Computed values

At the GGA-PBE level, Cs5Sr2As3 [I4/mmm] shows a cell parameter a of 5.703 Å, a lattice constant c of 26.67 Å, a volumetric mass density of 4.075 g/cm^3, a nearest-neighbor distance averaged over all atoms of 3.587 Å, a minimum first-shell coordination distance d_min of Cs of 3.792 Å and a distance from cesium to the furthest atom in its first coordination sphere of 4.033 Å.

At the GGA-PBE level, CoRu3Si4 (cobalt ruthenium silicide) [Pm] (-1.5% uniaxial strain along [100]) shows a cell parameter a of 5.600 Å, a cell length b of 2.977 Å, a lattice constant c of 6.317 Å, a volumetric mass density of 7.482 g/cm^3, a nearest-neighbor distance averaged over all atoms of 2.390 Å and a minimum first-shell coordination distance d_min of Co of 2.345 Å.

At the PBE+D3(BJ) level, 1T-TiSe2 [P-3m1] (-0.8% biaxial strain in the (0001) plane) shows a cell parameter a of 3.454 Å, a lattice constant c of 5.882 Å, a volumetric mass density of 5.625 g/cm^3, a nearest-neighbor distance averaged over all atoms of 2.536 Å, a minimum first-shell coordination distance d_min of Se of 2.536 Å and a distance from selenium to the furthest atom in its first coordination sphere of 2.536 Å. In the lab, unstrained TiSe2 (1T high-temperature phase, P-3m1) shows a = 3.539, c = 6.008 Å (single crystal, 300 K, synchrotron single-crystal XRD). In the lab, unstrained TiSe2 (hexagonal, P-3m1) shows a density of 5.26 g/cm³.

According to GGA-PBEsol, HfWN2 (hafnium tungsten nitride) [P-6m2] (at 7.5 GPa) has a cell parameter a of 2.923 Å, a volumetric mass density of 15.60 g/cm^3 and a nearest-neighbor distance averaged over all atoms of 2.160 Å.